Q: What does r²SCAN give for Rb3KSe2O6 in P-3m1?
A: The formation energy is -1.60 eV per atom.

Q: What does r2SCAN+rVV10 give for monoclinic GeP?
A: The formation energy is -0.02 eV per atom.
In experiments on it, the formation enthalpy is -25.12 kJ/mol, or -0.1302 eV/atom (298 K, dissociation pressure).

Task: estimate the r²SCAN result for KNF6 in R-3m.
Answer: formation energy -0.80 eV per atom

Q: What does r²SCAN give for Sc4MgAgZn2 in R-3m?
A: The formation energy is -0.27 eV per atom.

Task: estimate the r²SCAN result for Co4GaGe3 in R3.
Answer: formation energy -0.09 eV per atom

Task: estimate the r²SCAN result for W2O11P2 in Pnnm.
Answer: formation energy -2.30 eV per atom

Q: What does r2SCAN+rVV10 give for ReCs2Br2Cl4 in I4/mmm?
A: The formation energy is -1.57 eV per atom.

Q: What does r2SCAN+rVV10 give for SrCe2PuAs4 in P2/m?
A: The formation energy is -1.53 eV per atom.

Q: What does r²SCAN give for In6Pd5Ca3 in Pmmn?
A: The formation energy is -0.69 eV per atom.

Q: What does r²SCAN give for Zn2IrGe in P6_3/mmc?
A: The formation energy is -0.28 eV per atom.

Q: What does r2SCAN+U give for MnBiO4 in Cmmm?
A: The formation energy is -1.41 eV per atom.

Task: estimate the r2SCAN+rVV10 result for NaTlRuBr6 in C2.
Answer: formation energy -0.76 eV per atom

Q: What does r²SCAN give for SnFe7N2 in P4/mmm?
A: The formation energy is 0.02 eV per atom.

Q: What does r²SCAN give for EuCdPb in P63mc?
A: The formation energy is -0.57 eV per atom.

Q: What does r²SCAN give for Sr3Ge5 in Cmcm?
A: The formation energy is -0.57 eV per atom.

Task: estimate the r²SCAN result for CuPdMg6 in I4/mmm.
Answer: formation energy -0.21 eV per atom